Computed values

alpha-LiSiNO by PET-OMat-S+D3(BJ) (machine-learned potential) => cell volume per atom 9.7 Å³ per atom
monoclinic Ni$_{2}$P$_{2}$As$_{3}$F$_{3}$ (space group Cm, monoclinic) by rev-vdW-DF2 => cell volume per atom 19.5 Å³ per atom
orthorhombic CsHgSbSe$_{3}$ (space group Cmc2$_{1}$, orthorhombic) by PET-OMat-S (machine-learned potential) => cell volume per atom 34.2 Å³ per atom
Cd4S3Te (space group P3m1) by Stillinger-Weber (force field) => cell volume per atom 26.9 Å³ per atom
Sn2GeSi (space group C2/m) by DFT-PBE => cell volume per atom 28.5 Å³ per atom
trigonal Sc$_{2}$Ge$_{2}$Se$_{3}$S$_{2}$ (space group P$\bar{3}$m1, trigonal) by DFT (LDA) => cell volume per atom 20.9 Å³ per atom
trigonal NiCuSb$_{2}$ (space group P$\bar{3}$m1, trigonal) by DFT-r2SCAN => cell volume per atom 18.3 Å³ per atom; vs measured: volume = 18.26 Å³/atom (diffraction)
monoclinic NiPtPdAu (space group Cm, monoclinic) by MACE-MPA-0 (machine-learned potential) => cell volume per atom 15.2 Å³ per atom
cubic YHfNi$_{4}$ (space group F$\bar{4}$3m, cubic) by DFT-PBE => cell volume per atom 14.6 Å³ per atom
orthorhombic GaAl$_{2}$N$_{3}$ (space group Cmc2$_{1}$, orthorhombic) by DFT-PBEsol => cell volume per atom 10.8 Å³ per atom
SnPb3Ge4 (space group I-42m) by DFT-r2SCAN => cell volume per atom 31.1 Å³ per atom
rhombohedral ZnHgSSe (space group R3m, rhombohedral) by DFT-PBEsol => cell volume per atom 23.9 Å³ per atom
Bi2SeSCl2 (space group Pmc21) by MACE-MPA-0+D3(BJ) (machine-learned potential) (remark: doubtful: it relaxed to a cell whose proportions differ from the given one's by over 8%) => cell volume per atom 27.3 Å³ per atom
LiAg (space group R-3m) by DFT (LDA) => cell volume per atom 14.2 Å³ per atom; vs measured: LiAg (Pm-3m): volume = 15.90 Å³/atom (diffraction)
orthorhombic MgSc$_{3}$ (space group Imm2, orthorhombic) by DFT-PBEsol => cell volume per atom 23.2 Å³ per atom
In2GaAlO6 (space group Cm) by r2SCAN+D4 => cell volume per atom 11.1 Å³ per atom
rhombohedral TiWC$_{2}$ (space group R$\bar{3}$m, rhombohedral) by DFT-PBEsol => cell volume per atom 10.0 Å³ per atom
orthorhombic WCrO$_{6}$ (space group Pmma, orthorhombic) by PET-MAD-S 1.6 (machine-learned potential) (remark: doubtful: it relaxed to a cell whose proportions differ from the given one's by over 8%) => cell volume per atom 14.5 Å³ per atom
Ga3P2N (space group Cmc21) by MACE-MPA-0 (machine-learned potential) => cell volume per atom 17.3 Å³ per atom
tetragonal tungsten silicide by DFT-PBE => cell volume per atom 13.7 Å³ per atom; vs measured: volume = 13.48 Å³/atom (diffraction)
orthorhombic Co$_{4}$HfZrSi$_{4}$ (space group Cmmm, orthorhombic) by DFT-PBEsol => cell volume per atom 13.1 Å³ per atom
orthorhombic calcium manganate (space group Pnma, orthorhombic) by DFT-PBEsol (remark: not the ground state) => cell volume per atom 10.2 Å³ per atom
γ-lithium metaaluminate by PET-MAD-S 1.6 (machine-learned potential) => cell volume per atom 10.4 Å³ per atom; vs measured: volume = 10.52 Å³/atom (diffraction)
cubic Sr$_{2}$HfTiO$_{6}$ (space group Fm$\bar{3}$m, cubic) by SevenNet-0 (machine-learned potential) => cell volume per atom 13.2 Å³ per atom